Computed values

antiperovskite Ba<sub>3</sub>SnO (Pm-3m) was studied in r2SCANh+SOC, where its cell volume per atom equals 33 A^3/atom. When Ba3SnO (Pm-3m) is measured, the volume is 32.34 Å³/atom (diffraction).

Within r2SCAN-L, TiTa<sub>4</sub>Re<sub>5</sub> (P4/mmm) is found to have a cell volume per atom of 16 A^3/atom.

Ca<sub>2</sub>ZnNSb (P2<sub>1</sub>/m) (-0.5% (100) biaxial strain) was studied in PBEsol, where its cell volume per atom equals 21 A^3/atom.

Sc2MnGa (P4/mmm) was studied in MS-B86bl, where its cell volume per atom equals 19 A^3/atom.

Sn<sub>4</sub>SiGe<sub>3</sub> (R3m) (uniaxial strain ε = +1.5% along [0001]) was studied in r2SCAN, where its cell volume per atom equals 29 A^3/atom.

Ca<sub>3</sub>PbSe<sub>4</sub> (I4/mmm) was studied in PBEsol, where its cell volume per atom equals 26 A^3/atom.

RbMgCrCl6 (P312) was studied in PET-OMat-S (machine-learned potential), where its cell volume per atom equals 29 A^3/atom.

Within EAM (force field), Ti<sub>3</sub>MoAl<sub>2</sub> (P-3m1) (uniaxial strain ε = +0.75% along [0001]) is found to have a cell volume per atom of 18 A^3/atom.